DFT results

Q: What does DFT-LDA give for α-Hf (remark: doubtful)?
A: The atomic volume is 21 Å³ per atom.
In the lab, it shows a volume of 22.35 Å³/atom (diffraction).

Task: estimate the optB88-vdW result for Ag3Cu2NiSn2 (space group Amm2) (-2.25% biaxial strain parallel to (010)).
Answer: atomic volume 17 Å³ per atom